{"formula": "LiBaLaWO6", "sg": "#4", "xc": "HSE", "theoretical band gap [eV]": 4.8}
{"formula": "Al2(BO3)F3", "sg": "#150", "xc": "r²SCAN", "theoretical band gap [eV]": 7.7}
{"formula": "CoPSe (cobalt phosphoselenide)", "sg": "#31", "xc": "GGA-PBEsol", "theoretical band gap [eV]": 0.0}
{"formula": "cubic perovskite KBeH3", "xc": "r²SCAN", "theoretical band gap [eV]": 0.8}
{"formula": "Hf-Ni-Ga compound HfNiGa", "sg": "#189", "xc": "r²SCAN", "theoretical band gap [eV]": 0.0}
{"formula": "lithium magnesium bromide (Li2MgBr4)", "sg": "#65", "xc": "GGA-PBE", "theoretical band gap [eV]": 4.5}
{"formula": "indium protactinium fluoride (InPaF6)", "sg": "#174", "xc": "HSE", "theoretical band gap [eV]": 2.2}
{"formula": "DyO(OH)", "sg": "P-421m", "xc": "HSE", "remark": "4f levels left out", "theoretical band gap [eV]": 6.7}
{"formula": "BC", "sg": "#186", "xc": "GGA-PBE", "theoretical band gap [eV]": 0.0}
{"formula": "cubic perovskite potassium nickel trifluoride", "measured": "band gap 6.2 eV (cubic perovskite, approximate value)", "xc": "HSE", "theoretical band gap [eV]": 6.2}
{"formula": "Na3TaS4 (sodium tetrathiotantalate)", "sg": "#114", "xc": "GGA-PBE", "theoretical band gap [eV]": 2.2}
{"formula": "FeRhPtGa", "sg": "I-4m2", "xc": "r²SCAN", "theoretical band gap [eV]": 0.0}
{"formula": "SrCuSeF", "sg": "#129", "measured": "SrCuSeF (P4/nmm): optical gap 2.8 eV (at an unstated temperature, by optical transmission, on a film)", "xc": "HSEsol", "theoretical band gap [eV]": 2.5}
{"formula": "cesium rubidium gold germanide (Cs2RbAuGe4)", "sg": "#31", "xc": "HSE", "theoretical band gap [eV]": 1.4}
{"formula": "Cu2GeN2", "sg": "#122", "xc": "HSEsol", "theoretical band gap [eV]": 1.4}
{"formula": "PbCoO(PO4)", "sg": "C2/c", "xc": "r²SCAN+U", "theoretical band gap [eV]": 1.6}
{"formula": "Rb2NaGaAs2", "sg": "Ibam", "xc": "HSEsol", "theoretical band gap [eV]": 1.5}
{"formula": "LuAu3Cl6", "sg": "R-3", "xc": "r²SCAN", "theoretical band gap [eV]": 2.5}
{"formula": "Na2Pt3S4", "sg": "Fmmm", "xc": "HSE", "theoretical band gap [eV]": 1.5}
{"formula": "rock-salt AgCl", "sg": "Fm-3m", "measured": "band gap 3.25 eV", "xc": "evGW0", "theoretical band gap [eV]": 2.7}
{"formula": "lithium vanadium oxide (LiVO2)", "sg": "#194", "case": "without spin polarization", "xc": "r²SCAN", "theoretical band gap [eV]": 1.0}
{"formula": "Al2VO4", "sg": "Imma", "xc": "HSE", "theoretical band gap [eV]": 2.5}
{"formula": "Be2(BO3)(OH)·H2O", "sg": "#1", "xc": "r²SCAN+rVV10", "theoretical band gap [eV]": 6.1}
{"formula": "Hf-Cu compound HfCu", "sg": "#11", "xc": "GGA-PBE", "theoretical band gap [eV]": 0.0}
{"formula": "potassium sodium thallium oxide (K2Na3TlO4)", "sg": "#11", "xc": "r²SCAN", "theoretical band gap [eV]": 1.9}
{"formula": "Na6BiSb", "sg": "R-3m", "xc": "GGA-PBE", "theoretical band gap [eV]": 0.0}
{"formula": "Na2GeOS2", "sg": "#36", "xc": "r²SCAN", "theoretical band gap [eV]": 3.0}
{"formula": "silver strontium bismuth telluride (AgSrBiTe3)", "sg": "#63", "xc": "HSE", "theoretical band gap [eV]": 1.6}
{"formula": "calcium lutetium silver sulfide (CaLu2Ag2S5)", "sg": "#12", "xc": "HSE", "theoretical band gap [eV]": 2.4}
{"formula": "sodium thorium gold germanide (NaThAu2Ge2)", "sg": "#164", "xc": "GGA-PBE", "theoretical band gap [eV]": 0.0}
{"formula": "double perovskite La2MgPtO6", "xc": "HSE", "theoretical band gap [eV]": 4.0}
{"formula": "nickel manganese fluoride (NiMnF6)", "sg": "#225", "xc": "HSE", "theoretical band gap [eV]": 3.4}